| formula | symmetry | system | functional | remark | result | experiment |
|---|---|---|---|---|---|---|
| Sn2ZrS6 | P-3m1 | - | PBE+D3(BJ) | - | lowest zone-center optical phonon frequency (negative if imaginary) 22.42 cm⁻¹; direction-averaged optical dielectric constant 8.632; long-wavelength index of refraction (isotropic average) 2.938 | - |
| w-BN | P63mc | - | PBEsol | - | lowest zone-center optical phonon frequency (negative if imaginary) 468.0 cm⁻¹; direction-averaged optical dielectric constant 4.644; long-wavelength index of refraction (isotropic average) 2.155; n<sub>e</sub> − n<sub>o</sub> 0.037 | BN (F-43m): electronic permittivity = 4.5; BN (hexagonal layered (hBN), P63/mmc): size of the birefringence = 0.9 (single crystal, at 250 nm, optically negative, imaging spectroscopic ellipsometry); BN (phase not stated): refractive index = 2.117 (at 589 nm, 4-coordinate polymorph) |
| ordered In<sub>0.75</sub>Ga<sub>0.25</sub>S | No. 156 | - | PBE+D3(BJ) | - | lowest zone-center optical phonon frequency (negative if imaginary) 23.28 cm⁻¹ | - |
| RbLi2SrSe4 | I4mm, #107 | - | PET-OMat-S (machine-learned potential) | - | lowest zone-center optical phonon frequency (negative if imaginary) 43.58 cm⁻¹ | - |
| GeSe | - | sheet | PBE | - | lowest zone-center optical phonon frequency (negative if imaginary) 71.71 cm⁻¹ | - |
| TiZn2 | Fd-3m | - | PBEsol | - | lowest zone-center optical phonon frequency (negative if imaginary) 92.95 cm⁻¹ | - |
| WSSe | - | sheet, -1.5% biaxial strain in its plane | Stillinger-Weber (force field) | - | lowest zone-center optical phonon frequency (negative if imaginary) 201.9 cm⁻¹ | - |
| BAlPSb | P3m1 | - | LDA | - | lowest zone-center optical phonon frequency (negative if imaginary) 90.68 cm⁻¹ | - |
| Ba<sub>2</sub>ZrPbO<sub>6</sub> (barium zirconium lead oxide) | No. 225 | (111)-plane biaxial strain: -2% | PBEsol | - | lowest zone-center optical phonon frequency (negative if imaginary) -115.5 cm⁻¹; direction-averaged optical dielectric constant 5.133; long-wavelength index of refraction (isotropic average) 2.265; n<sub>e</sub> − n<sub>o</sub> 0.028 | - |
| WSe<sub>2</sub> (tungsten diselenide) | - | two-dimensional crystal, ε<sub>biax</sub> = -0.5% in plane | SevenNet-l3i5 (machine-learned potential) | - | lowest zone-center optical phonon frequency (negative if imaginary) 129.0 cm⁻¹ | - |
| LaHfFe<sub>4</sub>Si<sub>4</sub> (lanthanum hafnium iron silicide) | No. 12 | - | SevenNet-0 (machine-learned potential) | - | lowest zone-center optical phonon frequency (negative if imaginary) 78.72 cm⁻¹ | - |
| titanium dioxide(B) | No. 12 | P = 4 GPa | GFN1-xTB (tight binding) | - | lowest zone-center optical phonon frequency (negative if imaginary) 112.3 cm⁻¹ | - |
| TaSbO | No. 14 | - | MACE-MPA-0 (machine-learned potential) | - | lowest zone-center optical phonon frequency (negative if imaginary) -45.25 cm⁻¹ | - |
| GaAl2P2As | Imm2 | - | PBEsol | - | lowest zone-center optical phonon frequency (negative if imaginary) 97.84 cm⁻¹; direction-averaged optical dielectric constant 9.596; long-wavelength index of refraction (isotropic average) 3.098 | - |
| CdI<sub>2</sub> (cadmium iodide) | - | two-dimensional crystal, ε<sub>biax</sub> = +1% in plane | vdW-DF2 | - | lowest zone-center optical phonon frequency (negative if imaginary) 40.47 cm⁻¹ | - |
| intermetallic PtCu | No. 123 | P = 3 GPa | PET-OMat-S (machine-learned potential) | - | lowest zone-center optical phonon frequency (negative if imaginary) 163.6 cm⁻¹ | - |
| Ti<sub>2</sub>NbN<sub>3</sub> (titanium niobium nitride) | No. 164 | - | PET-OMat-S (machine-learned potential) | - | lowest zone-center optical phonon frequency (negative if imaginary) 129.6 cm⁻¹ | - |
| GaAs (gallium arsenide) | No. 186 | with the lattice vectors of GaP | PBE+D4 | - | lowest zone-center optical phonon frequency (negative if imaginary) 29.74 cm⁻¹ | - |
| LaHF | No. 216 | P = 12 GPa | LDA | doubtful | lowest zone-center optical phonon frequency (negative if imaginary) 341.7 cm⁻¹ | - |
| CsCl | Pm-3m | -1.5% biaxial strain in the (110) plane | LDA | - | lowest zone-center optical phonon frequency (negative if imaginary) 109.0 cm⁻¹; direction-averaged optical dielectric constant 3.199 | unstrained CsCl (Pm-3m): electronic permittivity = 2.6 |
| PtCoGeSi | No. 31 | - | SevenNet-0 (machine-learned potential) | - | lowest zone-center optical phonon frequency (negative if imaginary) 55.88 cm⁻¹ | - |
| PbSe (lead selenide) | - | two-dimensional crystal, uniaxially strained in-plane by +1%, normal to a shortest lattice vector | PET-OMat-S (machine-learned potential) | - | lowest zone-center optical phonon frequency (negative if imaginary) 19.22 cm⁻¹ | - |
| GaInAl2O6 | P-3m1 | - | PBEsol | - | lowest zone-center optical phonon frequency (negative if imaginary) 97.76 cm⁻¹; direction-averaged optical dielectric constant 3.895; long-wavelength index of refraction (isotropic average) 1.974; n<sub>e</sub> − n<sub>o</sub> -0.067 | - |
| CuAu-ordered Al<sub>0.5</sub>Ga<sub>0.5</sub>As | - | (110)-plane biaxial strain: -1.5% | PBE | - | lowest zone-center optical phonon frequency (negative if imaginary) 83.79 cm⁻¹ | - |